Simulation summary

Crystal  Symmetry  Case  observed  Functional  Remark  Result
NbTa$_2$Ru$_3$  Cmmm  -  -  r2SCAN  -  crystal density 13.20 g/cm3; mean nearest-neighbor separation 2.679 Å; cell length a 3.133 Å; lattice parameter b 13.75 Å; c lattice constant 4.426 Å; avg. distance from Ta to its 8 NNs 2.745 Å
Al$_3$NPAs  Cm  -  -  PBEsol  doubtful: it relaxed to a cell whose proportions differ from the given one's by over 8%  highest Gamma-point phonon wavenumber of the calculated cell 652.3 1/cm
Ir$_3$SnPb$_2$  R32  -  -  PET-OMAD-S (machine-learned potential)  -  volume per atom 20.2 Å^3/atom
MgCuZn$_2$O$_4$  Pmm2  -  -  rVV10  doubtful: the gap is so narrow that the bands may be inverted  CBM effective mass 0.92 m_0
ScGeSbTe4  R3m  -1.5% biaxial strain in the (0001) plane  -  r2SCAN+rVV10  -  cell length a 4.110 Å; c lattice constant 42.59 Å; crystal density 5.995 g/cm3; mean nearest-neighbor separation 2.880 Å; shortest bond length from Ge to its first coordination sphere 2.793 Å; d$_{max}$ from Ge to its first coordination shell 2.793 Å
Hf$_2$VMo$_2$  R$\bar{3}$m  +3.6% uniaxial strain along [11-20], other dimensions held  -  LDA  -  theoretical VBM–CBM gap 0.00 eV
Ti$_2$Au$_2$C  R$\bar{3}$m  -  -  MACE-MPA-0 (machine-learned potential)  -  polycrystalline shear modulus in the Voigt-Reuss-Hill approximation 40.89 GPa; Young's modulus (Voigt–Reuss–Hill average) 110.2 GPa; elastic stiffness c11 190.5 GPa; elastic stiffness c12 85.59 GPa; elastic stiffness c13 90.69 GPa; elastic stiffness c33 172.3 GPa
LiRbNa$_2$S$_2$  P4mm  -  -  MS2  -  CBM effective mass 0.36 m_0
molybdenum diarsenide  C2/m  +1.6% biaxial strain in the (001) plane, other dimensions held  -  r2SCAN  without LO-TO splitting  top zone-centre optical mode 283 1/cm
Ni$_2$AuSn  Cmcm  -  -  LDA  -  DOS within ~0.2 eV of E$_F$ 0.551 states/eV per atom
ordered GaAs$_{0.5}$Sb$_{0.5}$  P3m1  +2.4% uniaxial strain along [11-20], other dimensions held  -  r2SCAN  without LO-TO splitting  top zone-centre optical mode 251 1/cm
Ti$_3$VC$_2$N$_2$  R$\bar{3}$m  -  -  PET-OMat-S (machine-learned potential)  -  formation energy per atom -1.15 eV atom⁻¹
ScAlB$_2$N$_4$  Pm  -  -  RS-DDH  -  theoretical VBM–CBM gap 3.80 eV
copper germanium sulphide  Imm2  -  Cu2GeS3 (Cc): band gap 1.65 eV (powder, 295 K, quantum-efficiency edge)  HSEsol  doubtful  theoretical VBM–CBM gap 0.77 eV
TaIr$_5$  C2/m  on the lattice of TaPt5  -  PBEsol  without LO-TO splitting  top zone-centre optical mode 156 1/cm
CsRbH$_4$N$_2$  Pm  +1.5% biaxial strain in the (001) plane  -  r2SCAN  -  lowest zone-centre optic mode frequency (negative when imaginary) 31.02 1/cm; mean clamped-ion dielectric constant 2.642; directionally averaged long-wavelength refractive index 1.625